TiGeTe4 (Cmc2_1) was studied in HSE06 hybrid DFT, where its calculated E_g (direct) equals 0.86 eV and its calculated E_gap with SO coupling equals 0.62 eV.
YAgSe2 (P3m1) was studied in HSE06 hybrid DFT, where its calculated E_g (direct) equals 2.65 eV, its crystallographic density D_x equals 5.54 g/cm^3 and its energy above the lowest-energy combination of other phases equals 6 meV per atom. As measured, YAgSe2 (orthorhombic, AgErSe2 type, P212121) has a density of 5.79 g/cm³ (X-ray density).
FrBaRhH6 (F-43m) was studied in HSE06 hybrid DFT, where its calculated E_g (direct) equals 3.92 eV.
Within HSE06 hybrid DFT, Ga6Ge2SiS3 (I-42d) is found to have a calculated E_g (direct) of 1.81 eV.
LaAg2AlS4 (I-42m) was studied in HSE06 hybrid DFT, where its calculated E_g (direct) equals 1.52 eV.
KLi2BN2 (I4/mmm) was studied in HSE06 hybrid DFT, where its calculated E_g (direct) equals 4.96 eV and its crystallographic density D_x equals 2.18 g/cm^3.
lanarkite (Pb2O(SO4)) was studied in HSE06 hybrid DFT, where its calculated E_g (direct) equals 4.50 eV.
Within HSE06 hybrid DFT, Li3NbO4 (P-1) is found to have a calculated E_g (direct) of 6.07 eV.
Within r2SCAN+rVV10, BaCa2Bi2 (Pnma) is found to have a calculated E_g (direct) of 0.68 eV.
Nd3NbO7 (Cmc2_1) was studied in r2SCAN meta-GGA (remark: 4f levels left out), where its calculated E_g (direct) equals 3.50 eV.
LiCuBr2 (I-42d) was studied in HSE06 hybrid DFT, where its calculated E_g (direct) equals 3.49 eV.
skutterudite CoAs3 was studied in HSE06 hybrid DFT, where its calculated E_g (direct) equals 0.66 eV. Measurements on CoAs3 (Im-3) find a band gap of 0.18 eV (skutterudite, polycrystal, hot-pressed, resistivity).
Within r2SCAN meta-GGA, LiBS2 (I-42d) is found to have a calculated E_g (direct) of 2.82 eV.
Li5Zn2P3 (P3m1) was studied in HSE06 hybrid DFT, where its calculated E_g (direct) equals 2.16 eV.
Within HSE06 hybrid DFT, filled beta-cristobalite-type CsTaN2 is found to have a calculated E_g (direct) of 3.15 eV, a crystallographic density D_x of 6.48 g/cm^3 and an energy above the lowest-energy combination of other phases of -182 meV per atom. In experiments on it, the band gap is 2.2 eV (powder, diffuse reflectance).
Within HSE06 hybrid DFT, Ba2Mg3SiAs2 (P6_3/mmc) is found to have a calculated E_g (direct) of 0.91 eV.
In2S2Br (C2/m) was studied in HSE06 hybrid DFT, where its calculated E_g (direct) equals 2.31 eV.
Pb3Se2Br2 (R-3m) was studied in HSE06 hybrid DFT, where its calculated E_g (direct) equals 1.54 eV.
LuInS2 (R-3m) was studied in HSE06 hybrid DFT, where its calculated E_g (direct) equals 2.60 eV.
Within HSE06 hybrid DFT, Rb2NbVO6 (P2_1/m) is found to have a calculated E_g (direct) of 3.71 eV.
KIrTe2 (R-3m) was studied in HSE06 hybrid DFT, where its calculated E_g (direct) equals 1.73 eV.
Within HSE06 hybrid DFT, Li2Mg5Ge2Te8 (P-3m1) is found to have a calculated E_g (direct) of 1.65 eV and a calculated E_gap with SO coupling of 1.36 eV.
Pa4N6S (R-3m) was studied in r2SCAN meta-GGA, where its calculated E_g (direct) equals 1.25 eV.
Within HSE06 hybrid DFT, AgIn3Se5 (C222) is found to have a calculated E_g (direct) of 1.03 eV.